Computed values

- zinc-blende ZnTe, (001) biaxial strain, ε = +2.25%: GW (G0W0@PBE) computed E_g (direct) 2.034 eV [experiment: unstrained ZnTe (cubic, F-43m): band gap 2.25 eV (300 K)]
- Hf2Zr2Se3S5, 2D slab, biaxially strained in plane by +3%: GLLB-SC computed band-gap energy 2.3 eV
- SnSc2Te4, 2D slab: PBEsol EA 4.6 eV
- BaSr2MgGe2O8 (space group P-3m1, #164), at the lattice parameters of BaSr2MgSi2O8: PBE (remark: without LO-TO splitting) highest-frequency Γ mode without LO–TO splitting 834 1/cm
- K2MoCl6 (space group Fm-3m): LDA magnetic moment 0.2 μB per atom
- ordered In0.5Ga1.5O3 (space group R3, #146), under uniaxial strain of +2.4% in the [0001] direction: GFN1-xTB (tight binding) (remark: without LO-TO splitting) highest-frequency Γ mode without LO–TO splitting 520 1/cm
- InNaO (space group P4/mmm, #123), +2.25% biaxial strain parallel to (110), zero out-of-plane strain: PBEsol computed band-gap energy 0.0 eV
- TiSn2Si3O12 (space group P2, #3), (100) biaxial strain, ε = +1%: PBEsol computed band-gap energy 3.4 eV
- ordered GeSe0.5Te0.5 (space group P4/mmm, #123): r2SCAN formation energy 0.0 eV per atom
- ZnGeN2 (space group P-6m2, #187): PBE+D3(BJ) atomic volume 13 Å^3/atom [experiment: ZnGeN2 (Pna21): volume 11.40 Å³/atom (diffraction)]
- CrMn2AlN (space group P4/mmm): PET-OMat-S (machine-learned potential) min. optical phonon freq. at Γ (imag. as negative) 121.8 1/cm
- epsilon-FeSi (space group P213), +1.6% uniaxial strain along [111], other dimensions held: r2SCAN computed band-gap energy 0.3 eV [experiment: unstrained FeSi (B20 (ε), P213): band gap 0.05 eV]
- VSnS4 (space group Cmmm, #65), at p = 1 GPa: PBEsol atomic volume 20 Å^3/atom
- GeO2 (space group C2/c), +1% biaxial strain in the (001) plane, other dimensions held: HSE06@PBE computed band-gap energy 5.4 eV [experiment: unstrained GeO2 (rutile, P42/mnm): band gap 4.68 eV (10 K, optical absorption)]
- Al6S7 (space group P2_1/m, #11): PBEsol atomic volume 18 Å^3/atom
- Bi2Te2S, 2D slab, biaxially strained in plane by +1%: PBE+D4 directionally averaged hole effective mass (harmonic mean) 0.346 mₑ, elastic strain energy 1.499 meV atom⁻¹, average in-plane stress (tensile positive) 0.811 N/m
- Ga2ScAlO6 (space group R3, #146): PBEsol atomic volume 10 Å^3/atom
- Mg6LuHf (space group P-6m2, #187): PBE (remark: doubtful) min. optical phonon freq. at Γ (imag. as negative) -293.3 1/cm
- TiPtSi (space group Pnma, #62), (010) biaxial strain, ε = +2%: PBEsol elastic strain energy 11.19 meV atom⁻¹, average in-plane stress (tensile positive) 5.920 GPa
- Sn3TiS4Se4 (space group P3m1, #156): PBEsol computed E_g (direct) 0.321 eV
- Ni2SiO4 (space group Fd-3m, #227), ferromagnetically ordered: HSEsol largest local spin magnetic moment μ_spin 1.708 Bohr magnetons [experiment: Ni2SiO4 (Pnma): ordered moment 2.03 μB (for Ni, 2 K, neutron powder diffraction)]
- MoSe2, 2D slab, biaxially strained in plane by +1.5%: LDA electron band mass 0.46 mₑ
- PbO, 2D slab: MACE-MPA-0 (machine-learned potential) formation energy -1.2 eV per atom
- Tb3Mn6GeSi2 (space group P6_3/mmc, #194): PBE lattice constant a 5.335 angstrom, c-axis lattice parameter 15.87 angstrom